Nb7Pt (R-3m) by HSE06 (remark: doubtful: it includes the strain energy of another functional's geometry) → formation energy -0.25 eV/atom
MnTaSe3 (P21/m) by rVV10 → formation energy -0.56 eV/atom
Sc3Sb2Se (Immm) by HSE06 → formation energy -1.35 eV/atom
Sr3SiN3 (R-3) by PBEsol+D3(BJ) (remark: doubtful: it includes the strain energy of another functional's geometry) → formation energy -1.34 eV/atom
LaAu2ZnSn (P4/nmm) by optB88-vdW (remark: doubtful: it includes the strain energy of another functional's geometry) → formation energy -0.54 eV/atom
CaIn2Sb (P4/mmm) by LAK → formation energy -0.40 eV/atom
TaMoSi3C5 (P3m1) by HSE06 (remark: doubtful: it includes the strain energy of another functional's geometry) → formation energy 0.03 eV/atom
B2 LaSb by vdW-DF (remark: doubtful: it includes the strain energy of another functional's geometry) → formation energy -0.96 eV/atom; vs measured: LaSb (Fm-3m): formation enthalpy = -261.1 kJ/mol (300 K, direct-reaction isoperibol calorimetry)
Cu7AuIn (Imm2) by PBEsol → formation energy -0.01 eV/atom
Sc5Ga3N8 (P2/m) by PBEsol → formation energy -1.33 eV/atom
Li2MnSnS4 (Pc) by r2SCAN+rVV10 → formation energy -1.13 eV/atom
InBi (P-6m2) by AM05 → formation energy 0.05 eV/atom
NbTi2Te6 (C2/m) by rev-vdW-DF2 (remark: doubtful: it includes the strain energy of another functional's geometry) → formation energy -0.59 eV/atom
Cs2SCl4Br2 (I4/mmm) by PBEsol → formation energy -1.10 eV/atom
Sn2Si5C (P3m1) by MACE-MPA-0 (machine-learned potential) → formation energy 0.39 eV/atom
Sc3Pt2In (P4/mmm) by PET-OMat-S (machine-learned potential) → formation energy -0.97 eV/atom